Computed values

HfTiW2Mo2 intermetallic (space group Imm2), +2% equibiaxial strain in (001)
functional: TPSS
calculated band gap Eg: 0.0 eV

2H-WSe2 (space group P63/mmc), (0001) biaxial strain, ε∥ = +1%, ε⊥ = 0
functional: GFN1-xTB (tight binding)
calculated band gap Eg: 1.4 eV
expt.: unstrained WSe2 (2H, P63/mmc): band gap = 1.2 eV (bulk, indirect)

platinum zirconium titanium sulfide PtZrTiS6, two-dimensional structure
functional: GFN1-xTB (tight binding)
calculated band gap Eg: 0.7 eV

Al2ZnP2I2 (space group C2), +2% equibiaxial strain in (001)
functional: HSE06@PBE
calculated band gap Eg: 1.7 eV

lithium hafnium oxide Li8HfO6 (space group R-3)
functional: PBE0@PBE
calculated band gap Eg: 8.1 eV

potassium tin chloride K2SnCl6 (space group Fm-3m)
functional: GW (G0W0@PBE)
calculated band gap Eg: 4.7 eV

Zn4Se3Te (space group Cm), +3% uniaxial strain along [010], other dimensions held
functional: rVV10
calculated band gap Eg: 0.6 eV

Mn2PtNi5 intermetallic (space group Cmmm), +2% [100] uniaxial strain
functional: PW91
calculated band gap Eg: 0.0 eV

tin sulfide SnS (space group Pnma)
functional: GW (G0W0@PBE)
remark: doubtful: the k-points may have missed a band edge, or a crossing of bands
calculated band gap Eg: 0.9 eV
expt.: band gap = 1.1 eV (herzenbergite, indirect)

Ti2SiGe (space group Pmmm), -1.5% equibiaxial strain in (001)
functional: PBEsol
calculated band gap Eg: 0.0 eV

CdP2O6 (space group C2/c), on the lattice of ZnP2O6
functional: LDA
calculated band gap Eg: 4.4 eV

zirconium tantalum carbide ZrTa4C5 (space group R-3m), +1.6% [0001] uniaxial strain
functional: PBEsol
calculated band gap Eg: 0.0 eV

tetradymite-type Sb2SeTe2, +3% [11-20] uniaxial strain
functional: LDA (VWN)
calculated band gap Eg: 0.0 eV
expt.: unstrained Sb2SeTe2 (R-3m): band gap = 0.34 eV (296 K, optical transmission)

cadmium fluoride CdF2 (space group Pbcn)
functional: GLLB-SC
calculated band gap Eg: 6.0 eV
expt.: CdF2 (Fm-3m): band gap = 8.0 eV (approximate value)

Zn3Se2S (space group Imm2)
functional: HSE06@PBE
calculated band gap Eg: 2.4 eV

cadmium zinc sulfide CdZnS2 (space group P-4m2)
functional: r2SCAN
calculated band gap Eg: 1.9 eV

CaBr2 (space group Pnnm), on the lattice of CaCl2
functional: HSE06@PBE
calculated band gap Eg: 5.7 eV

SbNbC2, two-dimensional structure, +2.4% in-plane uniaxial strain perpendicular to the shortest lattice vector, other dimensions fixed
functional: HSE06@PBE
calculated band gap Eg: 1.3 eV

Fe2Ga intermetallic (space group Cmmm), at the lattice parameters of Fe2Sn
functional: BLYP
calculated band gap Eg: 0.0 eV

yttrium scandium oxide YScO3 (space group P63/mmc), +1.6% [1-100] uniaxial strain
functional: HSE06
calculated band gap Eg: 4.9 eV
expt.: YScO3 (phase not stated): band gap = 5.8 eV (film, co-sputtered on Ge)

GaAlPAs (space group Pmc21), at 1.5 GPa
functional: SCAN
calculated band gap Eg: 1.4 eV

Ga2Li2Se3S (space group Cm)
functional: PBEsol
calculated band gap Eg: 0.0 eV

Mg2SSe (space group F-43m)
functional: LDA
calculated band gap Eg: 2.7 eV

HfWCN (space group P4/mmm), at the lattice parameters of TiHfCN
functional: PBEsol
calculated band gap Eg: 0.0 eV

rhenium manganese indium carbide Re3Mn3In2C2 (space group P-4m2), (001) biaxial strain, ε∥ = -4.5%, ε⊥ = 0
functional: PBE
remark: not the ground state
calculated band gap Eg: 0.0 eV

cesium tantalum oxide Cs3TaO8 (space group I-42m), (110) biaxial strain, ε∥ = +3%, ε⊥ = 0
functional: r2SCAN
calculated band gap Eg: 3.6 eV

trigonal NbLiO3, -1.6% [0001] uniaxial strain
functional: PBEsol
calculated band gap Eg: 3.5 eV
expt.: unstrained NbLiO3 (trigonal, R3c): band gap = 4.0 eV

beta-MnO2 (space group P42/mnm)
functional: PBE
remark: not the ground state
calculated band gap Eg: 0.0 eV
expt.: band gap = 0.25 eV (pyrolusite)

4H-SiC, P63mc before relaxation
functional: GFN1-xTB (tight binding)
calculated band gap Eg: 2.4 eV
expt.: band gap = 3.26 eV (4H polytype)

full-Heusler GaMnCo2, +4.5% [110] uniaxial strain
functional: r2SCAN
calculated band gap Eg: 0.0 eV
expt.: unstrained GaMnCo2 (L2_1 full Heusler, Fm-3m): band gap = 0 eV (metallic, no gap)

cadmium mercury zinc selenide CdHgZnSe3 (space group Cm)
functional: PBE
remark: doubtful: the gap is so narrow that the bands may be crossed or inverted
calculated band gap Eg: 0.1 eV

titanium chromium chloride TiCrCl6, two-dimensional structure
functional: HSE06
calculated band gap Eg: 2.0 eV